Simulation summary

formula & symmetry & theory & volume [Å³/atom] & observed \\
\hline
orthorhombic Sr2CuO3 (strontium copper oxide) & Immm, no. 71 & r2SCAN+U & 14 & volume = 14.54 Å³/atom (diffraction) \\
rhombohedral InCdPS & R3m, no. 160 & r2SCAN+rVV10 & 25 & - \\
Cu7Al3 & C2/m & r²SCAN & 12 & - \\
monoclinic Sr7Cu8PdO16 (strontium copper palladium oxide) & C2/m, no. 12 & HSE & 13 & - \\
Hf3NbO & Pm-3m & r²SCAN & 18 & - \\
rhombohedral Ca2Rh3Sb (calcium rhodium antimonide) & R-3m, no. 166 & GGA-PBEsol & 19 & - \\
Sc4Te4Se & C2/m & r2SCAN+rVV10 & 26 & - \\
orthorhombic Y3AgN (yttrium silver nitride) & Cmcm, no. 63 & r²SCAN & 22 & - \\